{"compound": "zinc telluride", "system": "neutral point defect V_Zn, 32-atom cell", "method": "revPBE", "remark": "doubtful: the moment doesn't fit the electron count, so bands are partly filled on this k-mesh", "computed widest gap near the Fermi level [eV]": 1.407, "computed gap between filled and empty levels [eV]": 0.000, "expt.": "undoped ZnTe (F-43m): band gap 2.26 eV"}
{"compound": "wurtzite cadmium telluride", "space_group": "#186", "method": "HSE03", "computed widest gap near the Fermi level [eV]": 1.428, "computed gap between filled and empty levels [eV]": 1.428, "expt.": "CdTe (P63mc): band gap 1.47 eV (film, UV-Vis absorption)"}
{"compound": "InAl3O6", "space_group": "R3", "system": "Ga substituting for Al (site 1 of 3), 1 in 12", "method": "HSEsol", "computed widest gap near the Fermi level [eV]": 4.977, "computed gap between filled and empty levels [eV]": 4.977}
{"compound": "Zr₃Si₃N₈", "space_group": "#146", "system": "point defect C_N (next to 3 Si), 1 in 16", "method": "PBE0@PBE", "remark": "doubtful", "computed widest gap near the Fermi level [eV]": 2.709}